Calculated properties

## Nb4W5Mo (No. 123), (1 0 1) surface plane, 12.5 Å thick film
HSE06 hybrid DFT results
work function φ: 3.6 eV

## La3Cu2Sn2 (No. 71), (1 0 0) surface plane, 4.4 Å thick film
DFT-LDA results
remark: doubtful
work function φ: 2.8 eV

## Ba2Ir3O8 (No. 12), (1 1 0) surface plane, 5.6 Å thick film
SG4 results
work function φ: 3.0 eV

## hafnium triselenide, neutral Hf vacancy in a sheet, periodic cell with 32 atoms
HSE06 hybrid DFT results
remark: doubtful
work function φ: 5.8 eV

## BaYAg2 (No. 123), (1 1 0) surface plane, 5.3 Å thick film
MS-PBEl results
work function φ: 2.5 eV

## La2PdAl2 (No. 12), (0 0 1) surface plane, 9.2 Å thick film
rev-vdW-DF2 results
remark: doubtful: the cells may differ in a second way, such as a distortion that only some of them made, so their differences needn't come from the stated change
work function φ: 3.0 eV

## Mg4Au5Al (No. 123), (1 0 1) surface plane, 12.7 Å thick film
r2SCAN meta-GGA results
work function φ: 3.9 eV

## BaSrGe3 (Cmcm), (001) surface, 4.2 Å film
r2SCAN+SOC results
work function φ: 2.9 eV

## BaCuSn (No. 129), (1 0 0) surface plane, 9.4 Å thick film
DFT-LDA results
work function φ: 2.5 eV

## WReS2Se2 (Cm), sheet, 1 layer
DFT-LDA results
remark: doubtful
work function φ: 4.4 eV

## YScRuAg (No. 99), (1 1 0) surface plane, 11.7 Å thick film
HSE12s+SOC results
work function φ: 3.6 eV

## SrPt2InSb (No. 11), (0 1 0) surface plane, 4.5 Å thick film
r2SCAN meta-GGA results
remark: doubtful
work function φ: 3.2 eV

## Sr3Ti2O6 (No. 139), (1 0 1) surface plane, 7.6 Å thick film
r2SCAN meta-GGA results
work function φ: 2.0 eV

## YMn2PN (Cmcm), (100) surface, 5.4 Å film
DFT (PBEsol) results
work function φ: 3.9 eV

## CaF2-type iron disilicide, (1 1 0) surface plane, 3.8 Å thick film
DFT-LDA results
remark: doubtful
work function φ: 4.8 eV
expt.: FeSi2 (Cmce): work function 4.7 eV (film, ultraviolet photoelectron spectroscopy)

## MgZrAl (P-62m), (10-10) surface, 20.4 Å film
mTASK results
work function φ: 3.5 eV